Simulation summary

According to LAK, monoclinic ScTaO4 in C2/c (remark: doubtful: it includes the strain energy of another functional's geometry) has a formation energy of -3.5 eV per atom.

According to DFT-LDA, monoclinic Sn3S4Se2 in Cm has a hole mass (harmonic mean over directions) of 0.685 m_e.

According to PW91, tetragonal RbFe2Bi2 in I4/mmm (spins alternating (110) planes) has a net magnetic moment of 0.0 μB per atom.

At the PET-OMat-S (machine-learned potential) level, orthorhombic MoPtNi in Imm2 shows a volume of 14 Å³ per atom.

According to GGA-PBEsol, Ca2SiO4 in P-3m1 has a formation energy of -3.0 eV per atom. In experiments on Ca2SiO4 (β, P21/c), the formation enthalpy is -538 kcal/mol, or -3.333 eV/atom (single crystal, 298 K).

At the GGA-PBE level, orthorhombic MgCr2O4 in Cmc21 (+1% uniaxial strain along [001], other dimensions held) (remark: doubtful) shows a hole mass (harmonic mean over directions) of 8.695 m_e.

According to MACE-MPA-0 (machine-learned potential), tetragonal Ba2TiNbO6 in P4/mmm has a shear modulus (Hill average) of 87.56 GPa, a Young's modulus (Hill average) of 221.7 GPa, an elastic constant C11 of 285.7 GPa, an elastic constant C12 of 96.83 GPa, an elastic constant C13 of 98.71 GPa and an elastic constant C33 of 263.2 GPa.

According to GGA-PBE, rhombohedral Hf2Ti2C3N in R-3m (-3% uniaxial strain along [0001]) has a lattice constant a of 3.198 Å, a lattice constant c of 29.87 Å, a density of 9.469 g/cm³, a mean distance to the nearest neighbour of 2.212 Å, a shortest distance from Hf to its first shell of neighbours of 2.216 Å and a longest distance from Hf to its first shell of neighbours of 2.288 Å.

According to vdW-DF-cx, CrSe2 in P-3m1 (+3% biaxial strain in the (0001) plane, other dimensions held) has a net magnetic moment of 0.7 μB per atom.

According to PET-OMat-S (machine-learned potential), rhombohedral GaAl6As5Sb2 in R3m (-1.6% biaxial strain in the (0001) plane) has a volume of 25 Å³ per atom.

According to GGA-PBEsol, monoclinic Sc3Ga2AlN6 in Cm (on the lattice of In3Ga2AlN6) has a mean electron effective mass of 0.30 electron masses.

According to GGA-PBE, orthorhombic RuNiGe2 in Pmc21 (remark: doubtful) has a density of states within about 0.2 eV of the Fermi level of 0.193 states/eV per atom.

At the r2SCAN+rVV10 level, tetragonal ScAg2 in I4/mmm (+0.5% uniaxial strain along [110]) shows a density of states within about 0.2 eV of the Fermi level of 0.384 states/eV per atom.

According to GGA-PBEsol, NaTl-type LiAl (-2% biaxial strain in the (111) plane) (remark: without LO-TO splitting) has a highest zone-center phonon frequency of 400 cm⁻¹.

At the GGA-PBE level, Hf4CN in P2/c shows a volume of 16 Å³ per atom.

According to WC, tetragonal CuH2 in P42/mnm has a density of states within about 0.2 eV of the Fermi level of 0.155 states/eV per atom.

At the GGA-PBE level, In4Ga4P5As3 in Cm (+0.8% uniaxial strain along [010]) shows a volume of 25 Å³ per atom.

According to r²SCAN, monoclinic Zr2TaMoC4 in C2/m has a volume of 12 Å³ per atom.

At the GGA-PBE level, CdSnSeTe in P3m1 (remark: doubtful: it includes the strain energy of another functional's geometry) shows a formation energy of -0.3 eV per atom.

At the PBE+D3(BJ) level, monoclinic ScTaCl8 in P2 (remark: doubtful) shows a hole mass (harmonic mean over directions) of 2.136 m_e.

According to r2SCAN+rVV10, monoclinic ordered PbSe0.5Te0.5 in C2/m has a theoretical smallest direct gap of 1.188 eV. Experiment gives PbSe0.5Te0.5 (alloy, Fm-3m) a band gap of 0.3 eV (300 K, optical gap).

According to GGA-PBE, face-centered cubic Co has a volume of 11 Å³ per atom. Experiment gives it a volume of 11.13 Å³/atom (291 K, diffraction).

According to MACE-MPA-0 (machine-learned potential), monoclinic Ti7NiSi8 in Cm (+1.6% biaxial strain in the (100) plane) has an energy relative to the unstrained cell of 5.165 meV/atom and a mean in-plane stress, positive in tension of 3.518 GPa.

According to GGA-PBE, orthorhombic RuNbO4 in Cmmm (+1.2% uniaxial strain along [010]) has a theoretical band gap of 0.0 eV.